Simulation summary

At the PBEsol level, LiAuH₂S₂ (Pm, no. 6) (under 6 GPa pressure) shows a mean atomic volume of 12.8 Å³/atom.
At the PBEsol level, CrPt₄Au₃ (I4/mmm, no. 139) shows a mean atomic volume of 15.4 Å³/atom.
At the LDA level, Ru₃PtNi₂ (P3m1, no. 156) shows a mean atomic volume of 12.6 Å³/atom.
At the r2SCAN+D3(BJ) level, Bi₃S₃O₂ (I4/mmm, no. 139) shows a mean atomic volume of 20.5 Å³/atom. Experiment gives Bi3S3O2 (I4/mmm) a volume of 20.31 Å³/atom (diffraction).